Computed values

Task: estimate the r2SCAN result for HfTaCSb (P63mc).
Answer: volume per atom 16.5 Å³ per atom

Q: What does r2SCAN+SOC give for V2PdGa intermetallic (#123)?
A: The volume per atom is 13.8 Å³ per atom.

Task: estimate the HSE06 result for W3Ta4Mo5 (Imm2).
Answer: volume per atom 16.2 Å³ per atom

Task: estimate the HSE06+D3(BJ) result for Nb1 S3 Te1 Zr1 (#156).
Answer: volume per atom 21.1 Å³ per atom

Task: estimate the PBEsol result for Mg2AgGaSe4 (I-42m).
Answer: volume per atom 25.2 Å³ per atom

Task: estimate the PBEsol result for MgZnSn intermetallic (#186).
Answer: volume per atom 20.9 Å³ per atom

Q: What does PBEsol give for the cesium rubidium calcium bromide CsRbCaBr4 (#107)?
A: The volume per atom is 39.0 Å³ per atom.

Q: What does r2SCAN give for the gold arsenide AuAs (#164)?
A: The volume per atom is 21.6 Å³ per atom.

Q: What does optPBE-vdW give for 4H-ZnS (at 5 GPa)?
A: The volume per atom is 19.2 Å³ per atom.
When ZnS (4-layer polytype, P63mc) at ambient pressure is measured, the volume is 19.81 Å³/atom (diffraction).

Q: What does PBEsol give for the strontium nickel chloride SrNiCl6 (#166)?
A: The volume per atom is 23.2 Å³ per atom.

Q: What does PET-MAD-S 1.6 (machine-learned potential) give for the indium scandium nitride In2Sc3N5 (#12)?
A: The volume per atom is 11.8 Å³ per atom.

Q: What does optB86b-vdW give for Hf2MoIn (P4/mmm) (at 6 GPa)?
A: The volume per atom is 18.9 Å³ per atom.